First-principles data

rSCAN run on SiGe5 [Imm2] finished: theoretical E_gap = 0.6 eV
PET-OMat-S (machine-learned potential) run on Mn2AlGe [I4mm] finished: softest optical mode frequency at q = 0 (negative if unstable) = 105.0 cm-1
r2SCAN+rVV10 run on HfSnPtS6 [P3m1] finished: hole effective mass (harmonic mean over directions) = 1.384 m_e
r2SCANh+SOC run on ordered CuAlSe1.5Te0.5 [C2] finished: theoretical Eg^dir = 1.988 eV
B1WC run on ordered AlP0.625Sb0.375 [Pm], +1.5% biaxial strain in the (010) plane finished: theoretical Eg^dir = 1.248 eV
HSE06+D3 run on HgB2C8N8 [P-3m1], +3% biaxial strain in the (0001) plane, other dimensions held finished: theoretical E_gap = 6.6 eV
HSE06 run on RuSi [Pnma], on the lattice of PtSi finished: theoretical E_gap = 0.0 eV; vs experiment: unstrained RuSi (P213): band gap = 0.26 eV (electrical transport)
B1WC run on NiPtF6 [R-3], +1.5% biaxial strain in the (10-10) plane, other dimensions held finished: largest atomic spin magnetic moment = 1.763 μB
PBEsol run on B2AsP [Cm] finished: mean high-frequency relative permittivity = 9.550, long-wavelength index of refraction (isotropic average) = 3.090
optB88-vdW run on GaInNAs [Pmn21] finished: density of states N(E) averaged over approximately EF ± 0.2 eV = 0.029 states/eV per atom
vdW-DF3-opt1 run on ordered CdBeS0.5Te1.5 [P3m1] finished: heat of formation = -0.3 eV per atom
r2SCAN run on ZrSe [P-6m2], on the lattice of ZrTe (remark: without LO-TO splitting) finished: highest Γ-point phonon frequency = 169 cm-1